Computed values

PBEsol predicts that RuCo3Si4 (R3) has a DOS near E_F (about ±0.2 eV) of 0.712 states/eV per atom, a near-E_F spin polarization of -15.77 % and a maximum atom-resolved spin moment of 0.118 μ_B.
PET-MAD-S 1.6+D3(BJ) (machine-learned potential) gives aluminum thiophosphate (#16) a structural energy difference relative to the P4̄2c form of 22.33 meV atom⁻¹.
PBEsol gives LaYTa₂O₈ (#5) (-2.4% biaxial strain in the (100) plane) an a of 7.030 Å, a lattice parameter b of 10.86 Å, a c-axis length of 4.965 Å, a mass density of 7.987 g/cm3, a mean nearest-neighbour distance of 1.974 Å and a d_min(Ta–first shell) of 1.865 Å.
PBEsol gives a free-standing 2D crystal of SnSSe (remark: doubtful) a conduction band minimum below the vacuum level of 5.09 eV.
MACE-MPA-0 (machine-learned potential) gives GeSn8C (Imm2) an E_form of 0.29 eV atom⁻¹.
MEAM (force field) predicts that CoFe (Cmm2) (+3% biaxial strain in the (010) plane) has a volume of 11.8 Å³ per atom. Measurements on unstrained CoFe (Pm-3m) find a volume of 11.66 Å³/atom (diffraction).
PET-OMat-S (machine-learned potential) gives RhAl₂ (#225) an E_form of -0.68 eV atom⁻¹.
MACE-MPA-0 (machine-learned potential) predicts that Mn₂FeNi (#123) (-2.25% biaxial strain in the (100) plane, other dimensions held) has a strain energy E_s of 11.21 meV atom⁻¹ and a mean in-plane normal stress in the tension-positive convention of -6.721 GPa.
PBE predicts that Fe₄SnSi₃ (#146) (+1% uniaxial strain along [0001], other dimensions held) has a net spin moment of 0.51 Bohr magnetons per atom.
PBEsol predicts that wurtzite boron nitride has a lowest q = 0 optical phonon frequency ν_opt (minus sign if imaginary) of 469.6 cm-1, a mean high-frequency relative permittivity of 4.577, a n_avg (long-wavelength limit, mean over directions) of 2.139 and a birefringence Δn (n_e − n_o) of 0.037. Experimentally, BN (4-coordinated) has a refractive index of 2.117 (at 589 nm). Experimentally, BN (F-43m) has an electronic permittivity of 4.5. Experimentally, BN (hexagonal layered (hBN), P63/mmc) has a size of the birefringence of 0.9 (single crystal, at 250 nm, optically negative, imaging spectroscopic ellipsometry).
PBEsol predicts that MnP-type iron monophosphide (+4.5% biaxial strain in the (001) plane) has a maximum first-shell P–neighbour separation r_max of 2.695 Å and an ε_⊥ (normal to the (001) plane) of -2.844 %.
PET-OMAD-S (machine-learned potential) predicts that tantalum phosphide (#109) (-1.6% uniaxial strain along [100]) has a lowest q = 0 optical phonon frequency ν_opt (minus sign if imaginary) of 133.6 cm-1.
LDA gives NbTaSi4 (F222) an E_form of -0.57 eV atom⁻¹.
PBEsol gives alpha-lithium nitride (+0.5% biaxial strain in the (0001) plane) a computed band gap of 1.07 eV. As measured, unstrained Li3N (P6/mmm) has a band gap of 2.2 eV (300 K).
EAM (force field) predicts that Fe7Co5Ni2 (P2/m) has a bulk modulus B of 170 GPa.
r2SCAN gives In₅AlSb₆ (#115) (at 6 GPa) a computed band gap of 0.97 eV.
r2SCAN gives Pb₂ZrHfO₆ (#25) a computed band gap of 2.65 eV.
PET-OMat-S (machine-learned potential) gives B2 CoAl (Pm-3m) (+2% biaxial strain in the (001) plane, other dimensions held) (remark: without LO-TO splitting) a highest-frequency Γ mode without LO–TO splitting of 302 cm-1.
r2SCAN predicts that CuAuO₂ (#166) (at 4 GPa) has a net spin moment of 0.41 Bohr magnetons per atom.
PBEsol predicts that Al₄SnO₈ (#12) (+1.5% biaxial strain in the (001) plane) has a harmonic mean of the directional hole effective masses of 4.442 m0, a strain energy E_s of 5.212 meV atom⁻¹ and a mean in-plane normal stress in the tension-positive convention of 5.197 GPa.
SevenNet-0 (machine-learned potential) predicts that Sn2ZrGeO8 (Pmm2) has an E_form of -1.90 eV atom⁻¹.
PBEsol gives YInGa₂O₆ (#164) (+3% biaxial strain in the (0001) plane) an a of 3.517 Å, a c-axis length of 11.42 Å, a mass density of 5.960 g/cm3, a mean nearest-neighbour distance of 1.988 Å, a d_min(Ga–first shell) of 1.881 Å and a maximum first-shell Ga–neighbour separation r_max of 2.031 Å.
PBEsol gives InGaPBi (#25) (remark: without LO-TO splitting) a highest-frequency Γ mode without LO–TO splitting of 286 cm-1.
LDA gives CdGe2I6 (P-3m1) a computed direct band gap of 1.858 eV.